Computed values

HSE06@PBE run on beta-Ge₃N₄ [P6₃/m] finished: calculated E_gap = 3.26 eV
LDA run on NbMo [Cmmm], at 16 GPa finished: mean atomic volume = 15.0 Å³/atom
GFN1-xTB (tight binding) run on trigonal MoSSe [P3̄m1] (remark: doubtful: it relaxed to a cell whose proportions differ from the given one's by over 8%) finished: K0 = 48 GPa
MACE-MPA-0 (machine-learned potential) run on monoclinic Ru₂GaP [P2₁] finished: K0 = 166 GPa
PBE0@PBE run on trigonal ZnSiN₂ [P3m1] finished: calculated lowest direct bandgap = 2.932 eV
GW (G₀W₀@PBE) run on cubic WO₃, uniaxially strained by -1% along [110] finished: calculated E_gap = 0.99 eV [experimental value: unstrained WO3 (P21/c): band gap 2.7 eV (indirect)]
PET-OMAD-S (machine-learned potential) run on AlB2 [P6/mmm] finished: K0 = 185 GPa [experimental value: bulk modulus 170 GPa]
r2SCAN+SOC run on orthorhombic WCrGe₂Si₂ [Amm2], +2% equibiaxial strain in (001) finished: calculated E_gap = 0.00 eV
PBE run on Pb3CdSe2Te2 [R3m] finished: mean atomic volume = 31.0 Å³/atom
PBE run on rhombohedral ScBi₂FeO₆ [R3], +1% equibiaxial strain in (0001) finished: average electron effective mass = 3.54 m₀
PET-OMAD-S (machine-learned potential) run on trigonal ordered Sn₀.₂₅Ge₀.₃₇₅Si₀.₃₇₅ [P3m1] finished: lowest ω_opt(Γ) (< 0 if imaginary) = 39.65 cm^-1
PET-OMat-S (machine-learned potential) run on rhombohedral ordered In₀.₂Al₀.₈P₀.₆As₀.₄ [R3m], +1.6% equibiaxial strain in (0001) finished: mean atomic volume = 23.5 Å³/atom
PBEsol run on orthorhombic SnSi₂Ge₃ [Imm2], uniaxially strained by +1% along [001] finished: mean atomic volume = 23.6 Å³/atom
MACE-MPA-0 (machine-learned potential) run on tetragonal La₃Ti₂AlO₉ [P4/mmm] finished: Hill shear modulus = 92.00 GPa, isotropic Young's modulus in the Voigt–Reuss–Hill (VRH) scheme = 239.6 GPa, C11 = 338.7 GPa, C12 = 136.5 GPa, C13 = 138.1 GPa, C33 = 315.8 GPa
PBE run on monoclinic Pb₃Sn [C2/m] (remark: doubtful: it includes the strain energy of another functional's geometry) finished: formation energy = 0.03 eV per atom
PET-OMat-S (machine-learned potential) run on trigonal SbGaP₂ [P3m1] (remark: doubtful: it includes the strain energy of another functional's geometry) finished: formation energy = 0.02 eV per atom
rev-vdW-DF2 run on Pb3GeO4 [Cm], on the lattice of Sn3GeO4 finished: average distance from each atom to its closest neighbor = 2.150 angstrom, mean bond length between the Pb site and its 4 nearest neighbours = 2.373 angstrom
PBEsol run on cubic Cd₃SnS₄ [Pm3̄m] finished: DOS within ~0.2 eV of EF = 0.156 states/eV per atom, Hill shear modulus = 35.40 GPa, isotropic Young's modulus in the Voigt–Reuss–Hill (VRH) scheme = 92.36 GPa, ν_VRH = 0.305, isotropic aggregate VP = 4.604 km/s, polycrystalline shear wave velocity = 2.441 km/s
PBE+D2 run on trigonal ScGe₂SbTe₅ [P3m1], uniaxially strained by +1% along [112̄0] finished: hole conductivity effective mass (directional harmonic mean) = 0.117 m₀
PBE run on KCl [F-43m] finished: total energy with respect to the NaCl-type structure = 94.96 meV atom⁻¹
WC run on cubic ordered Sc₀.₂₅Al₀.₇₅N [P4̄3m], in the GaAl₃N₄ lattice finished: average electron effective mass = 0.67 m₀
PBEsol run on rhombohedral ordered In₀.₅Al₀.₅N [R3̄m] finished: calculated E_gap = 1.68 eV [experimental value: In0.5Al0.5N (alloy, wurtzite, P63mc): optical gap 2.56 eV (film, sputtered on sapphire, degenerate n-type 10^20-10^21 cm-3, Burstein-Moss shifted)]
GLLB-SC run on In3GaP4 [Amm2], +1.5% biaxial strain in the (001) plane, other dimensions held finished: average electron effective mass = 0.09 m₀
r2SCAN run on TaGe2Sb [R3m], +2% biaxial strain in the (0001) plane finished: a-axis lattice constant = 3.801 angstrom, lattice parameter c = 20.49 angstrom, theoretical density = 8.702 g cm⁻³, average distance from each atom to its closest neighbor = 2.667 angstrom, minimum distance from Ge to its nearest neighbors = 2.582 angstrom, longest Ge–neighbour distance in the first coordination sphere = 2.668 angstrom
mBJ run on tetragonal LaBiGa₂O₆ [P4/mmm], pressurized to 3 GPa (remark: doubtful) finished: hole conductivity effective mass (directional harmonic mean) = 1.380 m₀
PBE run on orthorhombic Zr₂HfTaGe₄ [Pmmm], -1% equibiaxial strain in (010) finished: calculated E_gap = 0.00 eV
PBEsol run on rutile TiO₂, -1.5% equibiaxial strain in (001) finished: a-axis lattice constant = 4.529 angstrom, lattice parameter c = 2.978 angstrom, theoretical density = 4.342 g cm⁻³, average distance from each atom to its closest neighbor = 1.947 angstrom, minimum distance from O to its nearest neighbors = 1.947 angstrom, longest O–neighbour distance in the first coordination sphere = 1.948 angstrom [experimental value: unstrained TiO2 (rutile, P42/mnm): a = 4.58 Å, density 4.26 g/cm³ (specific gravity)]
rev-vdW-DF2 run on B2NP [P-6m2] finished: a-axis lattice constant = 2.920 angstrom, lattice parameter c = 6.649 angstrom, theoretical density = 2.253 g cm⁻³, average distance from each atom to its closest neighbor = 1.686 angstrom
PBE run on orthorhombic YZnNi₄ [Cmmm] finished: DOS within ~0.2 eV of EF = 0.663 states/eV per atom
r2SCAN run on orthorhombic Ge [Cmcm] (remark: without LO-TO splitting) finished: highest optical phonon frequency at Γ = 309 cm^-1 [experimental value: Ge (diamond, Fd-3m): highest zone-centre phonon 300.7 cm⁻¹ (single crystal, 298 K, Raman scattering)]
revPBE run on δ-TaN finished: mean atomic volume = 10.9 Å³/atom [experimental value: TaN (P6/mmm): volume 11.28 Å³/atom (diffraction)]
PBE run on rhombohedral WNbCN [R3m] finished: formation energy = -0.35 eV per atom